Simulation summary

trigonal Be1 Se1 Te1 Zn1 in #156, -1.5% equibiaxial strain in (0001) by optB86b-vdW+U → cell volume per atom 22.1 Å^3/atom
tetragonal Al1 In2 P1 Sb2 in #119 by PET-OMAD-S (machine-learned potential) → cell volume per atom 29.5 Å^3/atom
hexagonal Sb1 Ti3 in #194 by DFT (r2SCAN) → cell volume per atom 17.6 Å^3/atom; vs measured: Sb1 Ti3 (Pm-3n): volume = 17.76 Å³/atom (diffraction)
cubic Li3Bi in Fm-3m by DFT (r2SCAN) → cell volume per atom 18.6 Å^3/atom
löllingite-type RuAs2, under an applied pressure of 2 GPa by PET-OMat-S+D3(BJ) (machine-learned potential) → cell volume per atom 16.4 Å^3/atom; vs measured: RuAs2 (Pnnm) at ambient pressure: volume = 16.61 Å³/atom (diffraction)
tetragonal Ag1 Cu1 Pt2 in #123 by MACE-MPA-0 (machine-learned potential) → cell volume per atom 15.3 Å^3/atom
antifluorite Na2Se, +3% equibiaxial strain in (001) by SevenNet-0 (machine-learned potential) → cell volume per atom 28.4 Å^3/atom; vs measured: unstrained Na2Se (Fm-3m): volume = 26.31 Å³/atom (diffraction)
In4P3Sb in I-42m by GFN1-xTB (tight binding) → cell volume per atom 28.1 Å^3/atom
hexagonal ZnS, under an applied pressure of 2.5 GPa by DFT-PBEsol → cell volume per atom 18.7 Å^3/atom; vs measured: ZnS (P63mc) at ambient pressure: volume = 19.81 Å³/atom (diffraction)
cubic BAs in #216, +3% equibiaxial strain in (001) by DFT (LDA) → cell volume per atom 13.8 Å^3/atom; vs measured: unstrained BAs (F-43m): volume = 13.63 Å³/atom (diffraction)
cubic Cu1 Mo3 in #221 by DFT-PBE → cell volume per atom 14.8 Å^3/atom
cubic Ta1 W7 in #229 by GFN1-xTB (tight binding) → cell volume per atom 16.6 Å^3/atom
graphite (C) in #194, under uniaxial strain of -4.5% in the [11-20] direction by r2SCAN+rVV10 → cell volume per atom 8.3 Å^3/atom; vs measured: unstrained C (P63/mmc): volume = 8.82 Å³/atom (diffraction)
hexagonal C1 Si1 in #187, -0.5% equibiaxial strain in (0001) by GFN1-xTB (tight binding) (remark: doubtful: it relaxed to a cell whose proportions differ from the given one's by over 8%) → cell volume per atom 15.9 Å^3/atom; vs measured: unstrained C1 Si1 (24-layer polytype, R3m): volume = 10.37 Å³/atom (diffraction)
K2Pt in Fm-3m by PET-OMAD-S (machine-learned potential) → cell volume per atom 34.9 Å^3/atom
B1 KBr by DFT-PBE → cell volume per atom 37.8 Å^3/atom; vs measured: volume = 35.94 Å³/atom (diffraction)
monoclinic Cu3 Ga2 O6 Sc1 in #12 by DFT-PBEsol → cell volume per atom 11.5 Å^3/atom
BaCu2S2 in I4/mmm by DFT-PBEsol → cell volume per atom 18.3 Å^3/atom; vs measured: BaCu2S2 (Pnma): volume = 19.51 Å³/atom (diffraction)
rock-salt LaP, under an applied pressure of 8 GPa by DFT-PBEsol → cell volume per atom 24.5 Å^3/atom; vs measured: LaP (Fm-3m) at ambient pressure: volume = 27.34 Å³/atom (diffraction)
cubic Ga2 Ir1 Li1 in #225 by DFT (LDA) → cell volume per atom 13.2 Å^3/atom; vs measured: volume = 13.53 Å³/atom (diffraction)
C15 SrRh2 by DFT (r2SCAN) → cell volume per atom 19.0 Å^3/atom
MgGeO3 ilmenite, under an applied pressure of 8 GPa by DFT-PBEsol → cell volume per atom 9.4 Å^3/atom; vs measured: MgGeO3 (R-3) at ambient pressure: volume = 9.67 Å³/atom (diffraction)
rhombohedral Ba2 H1 N1 in #166 by vdW-DF2 → cell volume per atom 25.9 Å^3/atom; vs measured: volume = 23.97 Å³/atom (293 K, diffraction)
tetragonal Cs2 F1 H1 in #123 by PET-OMAD-S (machine-learned potential) → cell volume per atom 27.7 Å^3/atom